Simulation summary

Crystal	Space group	System	Functional	Remark	Result	measured
TlAu3O6	C2/m, #12	-	DFT (LDA)	-	calculated largest gap near EF 0.843 eV; calculated energy gap between occupied and unoccupied states 0.843 eV	-
Fe3RuP4	C2, #5	-	DFT-r2SCAN	-	E_form -0.16 eV/atom	-
Ti2AgAl3	C2/m, #12	Au-for-Ag substitution, on 1 of 6 sublattice sites	DFT-PBEsol	-	density of states N(E) averaged over approximately EF ± 0.4 eV 0.522 states/eV per atom	-
In3Ga2As2Sb3	R3m, #160	(11-20) surface, slab thickness = 4.4 Å	DFT (LDA)	doubtful: it includes the strain energy of another functional's geometry	surface energy σ 0.49 J/m²	-
H3OBr	R3m, #160	two-dimensional (2D) nanosheet, 3L	HSEsol	doubtful	electron affinity (EA) 3.28 eV	-
YSc7N8	Pmmm, #47	Ti-for-Sc substitution (site 3 of 4), on 1 of 14 sublattice sites	DFT-HSE06	-	calculated largest gap near EF 0.649 eV; calculated energy gap between occupied and unoccupied states 0.000 eV	-
Sc3Cu4Sn2	P31m	-	HSEsol	-	density of states N(E) averaged over approximately EF ± 0.4 eV 0.443 states/eV per atom	-
CaAg2Zn2	I4/mmm	(100) surface, 4.2 Å film	r2SCAN+D3(BJ)	doubtful: it includes the strain energy of another functional's geometry	surface energy σ 1.08 J/m²	-
Na2H4BO4Cl	P4/nmm	Te substituting for Cl, 1 in 4	r2SCAN+rVV10	-	calculated largest gap near EF 4.144 eV; calculated energy gap between occupied and unoccupied states 0.000 eV	-
Rb3OI	P63/mmc, #194	(11-20) surface, slab thickness = 7.7 Å	HSEsol+SOC	-	ionization energy 2.98 eV	-
AcCuTeO6	P312, #149	(11-20) surface, slab thickness = 7.8 Å	DFT-HSE06	-	largest on-site spin moment 0.746 μB	-
Mg2PdZn5	I4/mmm	neutral Mg vacancy, 32-atom cell	DFT-PBEsol	-	density of states N(E) averaged over approximately EF ± 0.4 eV 0.307 states/eV per atom	-
UCrC2	Pnma, #62	B-for-C substitution (6-fold site), on 1 of 16 sublattice sites	DFT-HSE06	-	density of states N(E) averaged over approximately EF ± 0.4 eV 0.489 states/eV per atom	-
BaCuGe3	I4mm, #107	(1 0 0) surface, slab thickness = 4.5 Å	DFT-PBEsol	-	density of states N(E) averaged over approximately EF ± 0.2 eV 0.593 states/eV per atom	-
Mn2Ta2O7	C2/m	V substituting for Ta, 1 in 6	r2SCAN+rVV10	not the ground state	net spin magnetization integrated over the cell 30 μB; largest on-site spin moment 4.274 μB	-
TaW2	I4/mmm, #139	neutral W monovacancy, supercell size: 27 atoms, chemical potential limit: W-rich	DFT-r2SCAN	-	E_f 4.13 eV	-
RhSb3S8	R-3m	sheet, 2 layers	mBEEF	-	density of states N(E) averaged over approximately EF ± 0.2 eV 0.485 states/eV per atom	-
Pt2Se3Te	P3m1, #156	neutral Pt monovacancy (site 2 of 4), 36 atoms per supercell	HISS	-	density of states N(E) averaged over approximately EF ± 0.4 eV 0.230 states/eV per atom	-
CaPdZn11	P-1	Al substituting for Zn (next to 1 Ca, 1 Pd and 12 Zn), 1 in 22	WC	-	density of states N(E) averaged over approximately EF ± 0.4 eV 0.314 states/eV per atom	-
β-tungsten diphosphide	-	(1 0 0) surface, slab thickness = 4.7 Å	DFT-HSE06	-	calculated band-gap energy 0.00 eV	bulk WP2 (Cmc21): band gap 0 eV (a metal, no gap)
HfZrMo	-	(100)-oriented film, t ≈ 8 Å, outermost Zr atoms replaced with Nb	DFT-PBEsol	-	WF 3.63 eV	-
GaSF	R3m	sheet, 3 layers	DFT-r2SCAN	doubtful	WF 2.93 eV	-
WRh3	P63/mmc, #194	Sr-for-Rh substitution, x_Sr = 16.7%	r2SCAN-L	-	density of states N(E) averaged over approximately EF ± 0.4 eV 0.698 states/eV per atom	-
Na2TlPS4	I-42m, #121	(1 0 0) surface, slab thickness = 7.0 Å	HISS+SOC	-	electron affinity (EA) 3.31 eV	-
Sc7Rh2Se2	-	(010) film, about 14 Å thick (on the ordered crystal's own axes)	DFT-HSE06	doubtful: this k-mesh is coarse for a metal	WF 3.60 eV	-
Ra2ScPtO6	Fm-3m	neutral Pt vacancy, 40-atom cell	DFT-HSE06	-	density of states N(E) averaged over approximately EF ± 0.4 eV 0.518 states/eV per atom	-
K2CuVSe4	Fddd	-	DFT-HSE06	-	calculated band-gap energy 1.93 eV	-
InNbO4	P2/c	Cd substituting for In, 1 in 4	DFT-r2SCAN	-	net spin magnetization integrated over the cell 1 μB; largest on-site spin moment 0.153 μB	-
FeCo3Ni3	P63/m, #176	(0001) surface, slab thickness = 10.0 Å	DFT-PBEsol	-	WF 5.14 eV	-
Cr8Rh	I4/mmm, #139	(1 0 1) surface, slab thickness = 10.8 Å	DFT (LDA)	doubtful: it includes the strain energy of another functional's geometry	surface energy σ 3.52 J/m²	-
PdCl2 (palladium(II) chloride)	-	neutral Pd monovacancy in a sheet, 36 atoms per supercell	r2SCAN+rVV10	-	ionization energy 6.82 eV	-
KCaSbI6	P312, #149	-	DFT-PBEsol	-	lowest optical phonon frequency at Γ (imaginary shown as negative) 10.44 cm-1; direction-averaged optical dielectric constant 4.389; n∞ (orientational average) 2.095; extraordinary minus ordinary refractive index -0.147	-